Simulation summary

When Cr3MoO6 in R3 is calculated with r²SCAN, the maximum atomic magnetic moment μ_max is 2.44 Bohr magnetons, the J_s is 0.00 T and the energy gain of the FM state over the most stable alternative spin configuration is -155 meV per magnetic atom.

When Co2Fe4TeSe5 in Pmm2 is calculated with r²SCAN, the maximum atomic magnetic moment μ_max is 3.16 Bohr magnetons, the J_s is 0.00 T and the energy gain of the FM state over the most stable alternative spin configuration is -221 meV per magnetic atom.

In experiments on CaMnO3 (Pnma), the ordered moment is 2.75 μB (orthorhombic perovskite, for Mn). When orthorhombic perovskite calcium manganite is calculated with r²SCAN+U, the maximum atomic magnetic moment μ_max is 2.53 Bohr magnetons, the J_s is 0.00 T and the energy gain of the FM state over the most stable alternative spin configuration is -20 meV per magnetic atom.

When Mo2Ru in I4/mmm is calculated with r²SCAN (remark: the magnetic order is undecided), the maximum atomic magnetic moment μ_max is 0.28 Bohr magnetons, the J_s is 0.00 T, the modulus of the electron spin polarization P(E_F) is 0.00 % and the energy gain of the FM state over the most stable alternative spin configuration is -3 meV per magnetic atom.

We ran HSE06+D3 on VMg3S4 in Pm-3m and found that its maximum atomic magnetic moment μ_max is 2.47 Bohr magnetons, its J_s is 0.00 T and its energy gain of the FM state over the most stable alternative spin configuration is -89 meV per magnetic atom.

When Cu2CmBS4 in P3121 is calculated with r²SCAN, the maximum atomic magnetic moment μ_max is 6.75 Bohr magnetons, the J_s is 0.00 T and the energy gain of the FM state over the most stable alternative spin configuration is -2 meV per magnetic atom.

When TiFeBiCaO6 in R3 is calculated with r²SCAN+U, the maximum atomic magnetic moment μ_max is 3.96 Bohr magnetons, the J_s is 0.00 T and the energy gain of the FM state over the most stable alternative spin configuration is -10 meV per magnetic atom.

We ran r²SCAN on Mn2TiO6 in P42/mnm and found that its maximum atomic magnetic moment μ_max is 2.41 Bohr magnetons, its J_s is 0.00 T and its energy gain of the FM state over the most stable alternative spin configuration is -34 meV per magnetic atom.

When NpO3 (neptunium trioxide) in R-3c is calculated with r²SCAN, the maximum atomic magnetic moment μ_max is 1.07 Bohr magnetons, the J_s is 0.00 T and the energy gain of the FM state over the most stable alternative spin configuration is -33 meV per magnetic atom.

When TaTiFeO6 in P42nm is calculated with r²SCAN+U, the maximum atomic magnetic moment μ_max is 4.02 Bohr magnetons, the J_s is 0.00 T and the energy gain of the FM state over the most stable alternative spin configuration is -7 meV per magnetic atom.

We ran r²SCAN+U on WTiLiO4 in P4122 and found that its maximum atomic magnetic moment μ_max is 1.38 Bohr magnetons and its J_s is 0.00 T.

When V2GaN in P63/mmc is calculated with r²SCAN, the maximum atomic magnetic moment μ_max is 1.09 Bohr magnetons, the J_s is 0.00 T, the modulus of the electron spin polarization P(E_F) is 0.00 % and the energy gain of the FM state over the most stable alternative spin configuration is -71 meV per magnetic atom.

When TcCrYCaO6 in P21 is calculated with r²SCAN+U, the maximum atomic magnetic moment μ_max is 2.31 Bohr magnetons, the J_s is 0.00 T and the energy gain of the FM state over the most stable alternative spin configuration is -80 meV per magnetic atom.

We ran r²SCAN on Sn2Co3V2 in I4/mmm (remark: the magnetic order is undecided) and found that its maximum atomic magnetic moment μ_max is 1.63 Bohr magnetons, its J_s is 0.01 T, its modulus of the electron spin polarization P(E_F) is 0.00 % and its energy gain of the FM state over the most stable alternative spin configuration is -1 meV per magnetic atom.

In experiments on La2CuO4 (orthorhombic, Cmce), the ordered moment is 0.48 μB (for Cu, 11 K, neutron diffraction). When T′-phase lanthanum cuprate is calculated with r²SCAN+U, the maximum atomic magnetic moment μ_max is 0.56 Bohr magnetons, the J_s is 0.00 T and the energy gain of the FM state over the most stable alternative spin configuration is -153 meV per magnetic atom.

Experimentally, CrF2 (monoclinic distorted rutile, P21/c) has an ordered moment of 3.6 μB (for Cr, neutron powder diffraction). We ran r²SCAN+U on CrF2 in P42/mnm and found that its maximum atomic magnetic moment μ_max is 3.16 Bohr magnetons, its J_s is 1.12 T and its energy gain of the FM state over the most stable alternative spin configuration is 3 meV per magnetic atom.

When Ni5SbAs in P4/mmm is calculated with r²SCAN (remark: the magnetic order is undecided), the maximum atomic magnetic moment μ_max is 0.11 Bohr magnetons, the J_s is 0.06 T, the modulus of the electron spin polarization P(E_F) is 5 % and the energy gain of the FM state over the most stable alternative spin configuration is 1 meV per magnetic atom.

We ran r²SCAN+U on NaFe2V3O8 in P43212 and found that its maximum atomic magnetic moment μ_max is 3.73 Bohr magnetons, its J_s is 0.31 T and its energy gain of the FM state over the most stable alternative spin configuration is -162 meV per magnetic atom.

We ran r²SCAN on La2Th3Sn3B in P63/mcm (remark: the magnetic order is undecided) and found that its maximum atomic magnetic moment μ_max is 0.17 Bohr magnetons, its J_s is 0.00 T, its modulus of the electron spin polarization P(E_F) is 0.00 % and its energy gain of the FM state over the most stable alternative spin configuration is -2 meV per magnetic atom.

When Gd2Ti2O7 (Fd-3m) is measured, the ordered moment is 1.9 μB (pyrochlore, for Gd, 0.25 K, less ordered Gd sublattice (1/4 of sites), 4-k model, neutron diffraction). We ran r²SCAN+U on gadolinium titanate pyrochlore and found that its maximum atomic magnetic moment μ_max is 6.82 Bohr magnetons, its J_s is 0.00 T and its energy gain of the FM state over the most stable alternative spin configuration is -3 meV per magnetic atom.

We ran r²SCAN on VNbTiO6 in Cm (remark: the magnetic order is undecided) and found that its maximum atomic magnetic moment μ_max is 1.45 Bohr magnetons, its J_s is 0.24 T and its energy gain of the FM state over the most stable alternative spin configuration is -1 meV per magnetic atom.

When Pd3CuO4 in Pnnm is calculated with r²SCAN+U, the maximum atomic magnetic moment μ_max is 0.63 Bohr magnetons, the J_s is 0.00 T and the energy gain of the FM state over the most stable alternative spin configuration is -8.8 meV per magnetic atom.

We ran r²SCAN+U on Co3CuO4 in I4/mcm and found that its maximum atomic magnetic moment μ_max is 2.59 Bohr magnetons, its J_s is 0.00 T and its energy gain of the FM state over the most stable alternative spin configuration is -56 meV per magnetic atom.

When Mn5NiN5 in P4/nmm is calculated with r²SCAN (remark: the magnetic order is undecided), the maximum atomic magnetic moment μ_max is 3.38 Bohr magnetons, the J_s is 0.00 T, the modulus of the electron spin polarization P(E_F) is 0.00 % and the energy gain of the FM state over the most stable alternative spin configuration is -83 meV per magnetic atom.

When In2LiS4 in Fd-3m is calculated with r²SCAN, the maximum atomic magnetic moment μ_max is 0.18 Bohr magnetons, the J_s is 0.08 T, the modulus of the electron spin polarization P(E_F) is 78 % and the energy gain of the FM state over the most stable alternative spin configuration is 5 meV per magnetic atom.

We ran r²SCAN+rVV10 on HgTaSe2 in P-6m2 (remark: the magnetic order is undecided) and found that its maximum atomic magnetic moment μ_max is 0.35 Bohr magnetons, its J_s is 0.09 T, its modulus of the electron spin polarization P(E_F) is 28 % and its energy gain of the FM state over the most stable alternative spin configuration is 2 meV per magnetic atom.

We ran r²SCAN+U on Mg5CuO6 in Pmma (remark: the magnetic order is undecided) and found that its maximum atomic magnetic moment μ_max is 0.68 Bohr magnetons, its J_s is 0.10 T and its energy gain of the FM state over the most stable alternative spin configuration is 0.0 meV per magnetic atom.

Measurements on FeTiO3 (ilmenite, R-3) find an ordered moment of 4 μB (for Fe). We ran r²SCAN+U on FeTiO3 (iron(II) titanate) in Cc and found that its maximum atomic magnetic moment μ_max is 3.40 Bohr magnetons, its J_s is 0.00 T and its energy gain of the FM state over the most stable alternative spin configuration is -23 meV per magnetic atom.

We ran r²SCAN+U on Cu11V6O26 in P-1 and found that its maximum atomic magnetic moment μ_max is 0.71 Bohr magnetons, its J_s is 0.00 T and its energy gain of the FM state over the most stable alternative spin configuration is -9 meV per magnetic atom.

When CrAl3Mg2S8 in R-3m is calculated with r²SCAN (remark: the magnetic order is undecided), the maximum atomic magnetic moment μ_max is 2.77 Bohr magnetons, the J_s is 0.13 T and the energy gain of the FM state over the most stable alternative spin configuration is -5 meV per magnetic atom.

When TcMoLaBaO6 in Pc is calculated with r²SCAN+U, the maximum atomic magnetic moment μ_max is 1.59 Bohr magnetons, the J_s is 0.00 T and the energy gain of the FM state over the most stable alternative spin configuration is -214 meV per magnetic atom.

We ran r²SCAN+U on PdCoBi2O5 in P2/m and found that its maximum atomic magnetic moment μ_max is 2.49 Bohr magnetons, its J_s is 0.00 T and its energy gain of the FM state over the most stable alternative spin configuration is -5 meV per magnetic atom.